DFT (PBEsol) predicts that hexagonal Ti2CN (space group P-6m2) has a density of 4.468 g/cc, a mean distance to the closest neighbouring atom of 2.033 Å, an a-axis lattice constant of 3.522 Å, a unit cell dimension c of 4.212 Å and an average nearest-neighbor distance at the 4-coordinate Ti site of 2.052 Å.
DFT (PBEsol) predicts that Heusler AlPd2Ti (space group Fm-3m) has a density of 8.101 g/cc, a mean distance to the closest neighbouring atom of 2.675 Å, an a-axis lattice constant of 6.179 Å and an average nearest-neighbor distance at the 8-coordinate Ti site of 2.675 Å.
r2SCAN meta-GGA predicts that La3Zn2Ag (space group P-3m1) has a density of 6.720 g/cc, a mean distance to the closest neighbouring atom of 3.233 Å, an a-axis lattice constant of 5.342 Å, a unit cell dimension c of 6.553 Å, an avg. distance from Zn to its 8 NNs of 3.270 Å and an avg. distance from Ag to its 8 NNs of 3.280 Å.
DFT (PBEsol) predicts that alpha-hafnium has a density of 13.72 g/cc, a mean distance to the closest neighbouring atom of 3.094 Å, an a-axis lattice constant of 3.159 Å, a unit cell dimension c of 4.998 Å and an average nearest-neighbor distance at the 12-coordinate Hf site of 3.126 Å. Experiment gives it a density of 13.3 g/cm³ (hcp (A3 type), 293 K, X-ray density) and a = 3.206, c = 5.087 Å (hexagonal).
DFT (PBEsol) predicts that TiCu (space group Pnma) has a density of 6.635 g/cc, a mean distance to the closest neighbouring atom of 2.551 Å, an a-axis lattice constant of 5.103 Å, a lattice parameter b of 4.165 Å, a unit cell dimension c of 5.249 Å and an average nearest-neighbor distance at the 9-coordinate Cu site of 2.603 Å. Measurements on TiCu (amorphous) find a density of 6.25 g/cm³.
DFT (PBEsol) predicts that NbMo (space group Pm-3m) has a density of 9.618 g/cc, a mean distance to the closest neighbouring atom of 2.767 Å, an a-axis lattice constant of 3.195 Å and an average nearest-neighbor distance at the 12-coordinate Mo site of 2.909 Å.
DFT (PBEsol) gives rock salt scandium monosulfide (space group Fm-3m) a density of 3.753 g/cc, a mean distance to the closest neighbouring atom of 2.573 Å, an a-axis lattice constant of 5.147 Å and an average nearest-neighbor distance at the 6-coordinate Sc site of 2.573 Å. Measurements on it find a density of 3.66 g/cm³ (NaCl type, 298 K) and a = 5.165 Å (NaCl type).
DFT (PBEsol) predicts that TaNiSi (space group F-43m) has a density of 10.07 g/cc, a mean distance to the closest neighbouring atom of 2.430 Å, an a-axis lattice constant of 5.611 Å and an average nearest-neighbor distance at the 4-coordinate Ta site of 2.430 Å.
DFT (PBEsol) predicts that cubic CdMg3Se4 (space group P-43m) has a density of 3.905 g/cc, a mean distance to the closest neighbouring atom of 2.578 Å, an a-axis lattice constant of 5.973 Å and an average nearest-neighbor distance at the 4-coordinate Cd site of 2.638 Å.
DFT (PBEsol) gives rock salt zirconium mononitride (space group Fm-3m) (+3.6% biaxial strain in the (001) plane) a density of 6.999 g/cc, a mean distance to the closest neighbouring atom of 2.245 Å, a min. N–1NN distance of 2.245 Å, a longest N–X distance (X = first-shell neighbor) of 2.358 Å and an out-of-plane strain ε_⊥ for the (001) orientation of -1.366 %. Experiment gives unstrained ZrN (NaCl type, Fm-3m) a density of 7.349 g/cm³ (X-ray density).
DFT (PBEsol) gives CdMg2N2 (space group P-3m1) a density of 4.981 g/cc, a mean distance to the closest neighbouring atom of 2.180 Å, an a-axis lattice constant of 3.522 Å, a unit cell dimension c of 5.867 Å and an average nearest-neighbor distance at the 6-coordinate Cd site of 2.571 Å.
DFT (PBEsol) gives cubic Ga2PdLi (space group Fm-3m) a density of 7.455 g/cc, a mean distance to the closest neighbouring atom of 2.635 Å, an a-axis lattice constant of 6.084 Å and an average nearest-neighbor distance at the 8-coordinate Ga site of 2.635 Å. In experiments on Ga2PdLi (Fm-3m), a = 6.055 Å (diffraction).
DFT (PBEsol) predicts that HfNbC2 (space group P4/mmm) has a density of 10.61 g/cc, a mean distance to the closest neighbouring atom of 2.257 Å, an a-axis lattice constant of 3.200 Å, a unit cell dimension c of 4.514 Å and an average nearest-neighbor distance at the 6-coordinate Hf site of 2.261 Å.
DFT (PBEsol) predicts that cubic IrMoWTa (space group F-43m) has a density of 17.36 g/cc, a mean distance to the closest neighbouring atom of 2.727 Å, an a-axis lattice constant of 6.299 Å and an average nearest-neighbor distance at the 8-coordinate Ir site of 2.727 Å.
DFT (PBEsol) gives TiAlN2 (space group P-4m2) a density of 3.792 g/cc, a mean distance to the closest neighbouring atom of 1.930 Å, an a-axis lattice constant of 3.170 Å, a unit cell dimension c of 4.482 Å and an average nearest-neighbor distance at the 4-coordinate Ti site of 1.964 Å.
DFT (PBEsol) gives trigonal TiHf2N3 (space group P-3m1) a density of 11.51 g/cc, a mean distance to the closest neighbouring atom of 2.193 Å, an a-axis lattice constant of 3.130 Å, a unit cell dimension c of 7.599 Å and an average nearest-neighbor distance at the 6-coordinate Ti site of 2.164 Å.